First-principles data

Task: estimate the r²SCAN result for a (100)-oriented surface of HfSiSe (No. 129) (5.3 Å film).
Answer: workfunction 4.76 eV

Q: What does LDA give for BiSbCl8 (No. 71)?
A: The formation energy per atom is -0.94 eV/atom.

Q: What does GGA-PBEsol give for MnCoPdNi (Pmm2)?
A: The near-Fermi-level density of states (DOS, window half-width ≈ 0.2 eV) is 0.861 states/eV per atom, the mean Fermi velocity ⟨vF⟩ is 2.664 10⁵ m/s, the DOS spin polarization near EF is -41.19 % and the largest local spin magnetic moment μ_spin is 3.353 μB.

Task: estimate the GGA-PBEsol result for V substituting for W in tetragonal WSi2 (I4/mmm) (under -1.2% of biaxial strain in the (001) plane, 1 in 9).
Answer: near-Fermi-level density of states (DOS, window half-width ≈ 0.4 eV) 0.176 states/eV per atom

Q: What does EAM (force field) give for a (010)-oriented surface of WMo2 (No. 69) (4.5 Å film)?
A: The surface formation energy is 2.30 J m-2.

Task: estimate the optB88-vdW result for a (001)-oriented surface of PtPb4 (No. 68) (10.0 Å film).
Answer: surface formation energy 0.57 J m-2

Q: What does PBE+D3(BJ) give for a freestanding sheet of 1T-TaS2 (1 layer)?
A: The workfunction is 5.02 eV.
When TaS2 (P-3m1) is measured, the work function is 5.2 eV.

Q: What does PBE+D3 give for BiSb3SeTe5 (No. 8) (remark: doubtful: it includes the strain energy of another functional's geometry)?
A: The formation energy per atom is -0.18 eV/atom.

Task: estimate the GGA-PBE result for magnesium replacing aluminum (Mg_Al) in CuAu-ordered GaAlN2 (No. 115) (1 in 8).
Answer: a 3.184 Å, c-axis lattice parameter 4.480 Å, avg. dopant–NN distance (4 neighbors) 2.057 Å and change in average atomic volume 1.446 %

Task: estimate the r2SCAN+rVV10 result for a freestanding sheet of GeBiSbTe4 (No. 160) (1 layer) (remark: doubtful).
Answer: EA 4.21 eV

Task: estimate the GGA-PBEsol result for rocksalt AgI.
Answer: Γ-point frequency of the computational cell's topmost phonon branch 109.5 cm-1

Q: What does GGA-PBE give for a neutral vacant silicon site (Va_Si) (site 1 of 2) in MoSiC2 (No. 156) (32-atom cell)?
A: The near-Fermi-level density of states (DOS, window half-width ≈ 0.4 eV) is 0.425 states/eV per atom.

Q: What does LDA give for HfZrS2Te2 (No. 6)?
A: The near-Fermi-level density of states (DOS, window half-width ≈ 0.2 eV) is 0.224 states/eV per atom.

Task: estimate the PET-MAD-S 1.6 (machine-learned potential) result for Y2Sc2InN5 (No. 160).
Answer: c44 103.2 GPa and ν (Hill average) 0.221

Q: What does PET-OMat-S (machine-learned potential) give for AuAg3 (No. 194)?
A: The volume per atom is 17.9 Å3/atom.

Q: What does LDA give for the (100) surface of InAl3As4 (I4/mmm) (5.4 Å film) (remark: doubtful: it includes the strain energy of another functional's geometry)?
A: The surface formation energy is 0.50 J m-2.

Task: estimate the GGA-PBEsol result for AuCuSn2 (No. 164).
Answer: near-Fermi-level density of states (DOS, window half-width ≈ 0.2 eV) 0.337 states/eV per atom and mean Fermi velocity ⟨vF⟩ 11.03 10⁵ m/s

Q: What does r²SCAN give for a neutral As-on-Sb antisite (site 2 of 4) in GaAl7As4Sb4 (P1) (32-atom cell)?
A: The average nearest-neighbor outward relaxation at the defect site is -0.130 Å and the maximum change in position of a host atom is 0.134 Å.

Q: What does PET-OMat-S (machine-learned potential) give for Hf4CN (No. 65)?
A: The volume per atom is 15.9 Å3/atom.

Task: estimate the HSE06@PBE result for a (100)-oriented surface of MgTaNbO6 (No. 102) (9.5 Å film).
Answer: calculated Eg^dir 4.830 eV

Task: estimate the PET-OMat-S+D3(BJ) (machine-learned potential) result for the (11-20) surface of Zn5S2Te3 (R3m) (8.2 Å film).
Answer: surface formation energy 0.39 J m-2

Task: estimate the GGA-PBEsol result for the (100) surface of Ga3N2As (Imm2) (5.1 Å film).
Answer: EA 4.29 eV

Q: What does r²SCAN give for zinc-blende GaN (F-43m)?
A: The a is 4.498 Å, the calculated density is 6.112 g/cm^3, the average nearest-neighbour interatomic distance is 1.948 Å and the min. internuclear distance is 1.948 Å.
Experimentally, it has a = 4.52 Å (cubic, 300 K) and a density of 6.095 g/cm³ (zincblende).

Q: What does LAK give for BaSrHfTiO6 (No. 47) (remark: doubtful: it includes the strain energy of another functional's geometry)?
A: The formation energy referenced to the P4/mmm phases of BaSrTi2O6 and BaSrHf2O6 is 9.037 meV per atom.